Calculated properties

| Formula | Space group | System | Theory | Remark | Result | experimental value |
|---|---|---|---|---|---|---|
| Ni2GeSi | Pmn21 | (010) surface, 16.0 Å film | DFT (PBE) | - | surface energy 1.65 J/m2 | - |
| ThB6 | Pm-3m | Hf substituting for Th, 1 in 4 | LDA+SOC | doubtful | substitution energy 3.24 eV | - |
| calcium difluoride | No. 26 | - | vdW-DF-cx | doubtful: it includes the strain energy of another functional's geometry | energy of formation -3.84 eV/atom | CaF2 (fluorite, Fm-3m): formation enthalpy = -1228 kJ/mol (298.15 K) |
| KZnBi | No. 129 | neutral Zn_Bi, 24 atoms per supercell | DFT (r2SCAN) | - | mean outward shift of the defect site's first shell of neighbours -0.072 Å; largest shift of a host atom 0.096 Å | - |
| hafnium zirconate | No. 115 | neutral Hf_Zr, 24-atom cell, chemical potentials of the pure elements | SevenNet-0 (machine-learned potential) | - | defect formation energy -0.61 eV | - |
| TiNbAl6 | No. 12 | neutral H_i, 24 atoms per supercell | DFT (PBEsol) | - | density of states within about 0.4 eV of the Fermi level 0.264 states/eV per atom | - |
| FePt2Ni | No. 123 | - | DFT (PBE) | - | lattice constant a 3.866 Å; lattice constant c 3.678 Å | a = 3.871, c = 3.635 Å (ferronickelplatinum) |
| BiSbTe3 | No. 10 | nanosheet, 2 layers thick | r²SCAN+rVV10+SOC | doubtful: it includes the strain energy of another functional's geometry | cleavage energy 0.30 J/m2 | - |
| Sn2STe | R-3m | (11-20) surface, 4.3 Å film | DFT (PBEsol) | - | electron affinity 3.70 eV | - |
| Na3ClI2 (11-20) | No. 164 | 4.4 Å thick film | DFT (PBE) | - | electron affinity 2.31 eV | - |
| B1 lead sulphide (110) | - | 10.4 Å thick film | DFT (LDA) | - | surface energy 0.63 J/m2 | - |
| K4NaCl5 | No. 87 | neutral K_i, 30-atom cell, chemical potentials of the pure elements | MACE-MPA-0+D3(BJ) (machine-learned potential) | - | defect formation energy 0.44 eV | - |
| tetragonal barium tin tetrafluoride | - | nanosheet, 2 layers thick | PBEsol+D3(BJ) | - | ionization energy 5.61 eV | - |
| PtSn4 (110) | No. 68 | 8.3 Å thick film | DFT (LDA) | - | work function 4.42 eV | PtSn4 (orthorhombic PtSn4, Ccce): work function = 4.7 eV (film, (010) face, photoemission secondary electron cut-off) |
| 3R-molybdenum(IV) sulfide | No. 160 | nanosheet, 4 layers thick | optB86b-vdW | doubtful | ionization energy 5.47 eV | MoS2 (2H monolayer, P63/mmc): ionisation energy = 6.02 eV (monolayer, UPS) |
| PdPb2 | No. 140 | neutral Va_Pd, 24-atom supercell, Pb-rich conditions | DFT (PBEsol) | - | defect formation energy 0.09 eV | - |
| Si2CO6 | C222 | - | MACE-MPA-0 (machine-learned potential) | - | volume 11.8 Å³/atom | - |
| β-trisilicon tetranitride (0001) | - | 7.2 Å thick film | RPBE | - | theoretical band gap 1.97 eV | bulk Si3N4 (amorphous): band gap = 5.0 eV (298 K) |
| Ge2SeTe | No. 11 | nanosheet, thickness 1 layer | rev-vdW-DF2 | - | mean distance to the nearest neighbour 2.654 Å; height between the outermost atoms 8.777 Å; lattice constant a 4.081 Å; lattice constant b 4.297 Å | - |
| beta-germanium(IV) nitride (0001) | No. 176 | 4.6 Å thick film | DFT (PBEsol) | - | surface energy 2.24 J/m2 | - |
| In2SeS | No. 160 | - | PBE+D3 | - | mean electron mass 0.11 m_e | - |
| Cd5SSe4 | No. 8 | Sb_Cd (site 2 of 5), 1-in-15 replacement | DFT (PBEsol) | - | lattice constant a 7.472 Å; lattice constant b 4.248 Å; lattice constant c 17.84 Å; mean distance from the doped site to its 4 nearest neighbours 2.817 Å; change in volume per atom 1.652 % | - |
| RbH2ZnOI3 | No. 9 | - | DFT (PBEsol) | - | hole mass (harmonic mean over directions) 0.854 m_e | - |
| InAl | No. 6 | - | DFT (PBEsol) | - | volume 21.2 Å³/atom | - |
| NbW2MoSe8 | No. 156 | - | DFT (r2SCAN) | - | density of states within about 0.4 eV of the Fermi level 0.207 states/eV per atom | - |
| InGa3AsPSb2 (010) | No. 8 | 8.4 Å thick film | DFT (PBEsol) | - | ionization energy 4.84 eV | - |
| cubic Laves phase NaAu2 | - | Zn_Au, 1-in-16 replacement | DFT (PBE) | - | lattice constant a 7.904 Å; mean distance from the doped site to its 6 nearest neighbours 2.686 Å; change in volume per atom -1.235 % | - |
| MgCd2Zn3O6 | No. 156 | neutral Zn_i, 36-atom cell, chemical potentials of the pure elements | DFT (PBE) | - | defect formation energy 1.73 eV | - |
| CdAg (11-20) | No. 187 | 10.5 Å thick film | PBE+D3 | doubtful: it includes the strain energy of another functional's geometry | surface energy 1.20 J/m2 | - |
| PbCd4Se5 | No. 44 | - | PET-MAD-S 1.6 (machine-learned potential) | - | lowest optical phonon at the zone centre (negative if imaginary) 15.08 cm⁻¹ | - |
| wurtzite InAs | P63mc | (10-10) surface, 11.3 Å film | DFT (PBE) | - | ionization energy 4.87 eV | InAs (F-43m): ionisation energy = 5.42 eV |
| zinc-blende carborundum | - | - | PBE0@PBE | - | theoretical smallest direct gap 6.415 eV | smallest direct gap = 6.0 eV (cubic, 300 K) |